Q: What does HISS give for NaH3N3C3O3Cl in R3m?
A: The theoretical bandgap energy is 7.14 eV.

Q: What does LAK give for RuPbTeO6 in P312 ((0001) biaxial strain, ε = -1%)?
A: The theoretical bandgap energy is 0.51 eV.

Q: What does hybrid DFT (HSE06) give for CuRh2Hf3 in P4/mmm (cell parameters taken from Hf3Co2Cu)?
A: The theoretical bandgap energy is 0.00 eV.

Task: estimate the DD-PBE0+SOC result for AlGaInSb3 in C222_1.
Answer: theoretical bandgap energy 0.43 eV

Q: What does hybrid DFT (HSE06) give for SnPtLi2 in F-43m?
A: The theoretical bandgap energy is 0.00 eV.

Task: estimate the hybrid DFT (HSE06) result for SnPbSSe in R3m.
Answer: theoretical bandgap energy 0.42 eV

Measurements on unstrained GeS2 (phase not stated) find a band gap of 3.4 eV.
Task: estimate the DFT (r2SCAN) result for GeS2 in I-42d ([110] axis strained uniaxially by +2.4%).
Answer: theoretical bandgap energy 3.00 eV

Q: What does hybrid DFT (HSE06) give for Pt2RhSc in P4/mmm ([100] axis strained uniaxially by -1%)?
A: The theoretical bandgap energy is 0.00 eV.

Q: What does r2SCAN-L give for CoBiS in Pmn21 (+1.5% biaxial strain in the (010) plane)?
A: The theoretical bandgap energy is 0.00 eV.

Experimentally, unstrained GaCuS2 (chalcopyrite, I-42d) has a band gap of 2.43 eV (direct).
Q: What does hybrid DFT (HSE06) give for chalcopyrite GaCuS2 ([110] axis strained uniaxially by -3%)?
A: The theoretical bandgap energy is 2.20 eV.

Task: estimate the DFT (PBEsol) result for Tl4NaBr3I2 in C2/m.
Answer: theoretical bandgap energy 2.25 eV

Q: What does sX-LDA give for SnPbSe2 in P4/mmm ((001) biaxial strain, ε = -0.8%)?
A: The theoretical bandgap energy is 0.00 eV.

Task: estimate the DFT (r2SCAN) result for Hf2PdIr in Fm-3m.
Answer: theoretical bandgap energy 0.00 eV

Q: What does hybrid DFT (HSE06) give for W2Hf2CN2 in Imm2?
A: The theoretical bandgap energy is 0.00 eV.

Q: What does hybrid DFT (HSE06) give for NaKTeBr4Cl2 in C2?
A: The theoretical bandgap energy is 3.34 eV.

Q: What does DFT (LDA) give for Lu2O2Te in P-3m1 ((10-10) biaxial strain, ε = -1%)?
A: The theoretical bandgap energy is 0.19 eV.

Task: estimate the RS-DDH result for HgCd3Se4 in P3m1.
Answer: theoretical bandgap energy 0.91 eV

Q: What does HISS+SOC give for double perovskite TaAlSr2O6 in Fm-3m?
A: The theoretical bandgap energy is 5.94 eV.

Q: What does HSEsol give for MnYSi in P4/nmm (cell parameters taken from LaMnSi)?
A: The theoretical bandgap energy is 0.00 eV.

Task: estimate the PBEsol+D3(BJ) result for Ga4MgAs4Se in R3m.
Answer: theoretical bandgap energy 0.52 eV

In experiments on CdBa2TeO6 (I4/m), the band gap is 3.3 eV (powder, diffuse reflectance).
Q: What does DFT (r2SCAN) give for double perovskite CdBa2TeO6?
A: The theoretical bandgap energy is 1.82 eV.

Task: estimate the HSEsol result for CoAl3Ca4O10 in C2.
Answer: theoretical bandgap energy 2.45 eV

Task: estimate the hybrid DFT (HSE06) result for Li2NaInI4 in P2/m.
Answer: theoretical bandgap energy 2.74 eV

When unstrained Ti (P63/mmc) is measured, the band gap is 0 eV (a metal, no gap).
Task: estimate the HISS result for α-Ti in P63/mmc (+2.4% biaxial strain in the (10-10) plane).
Answer: theoretical bandgap energy 0.00 eV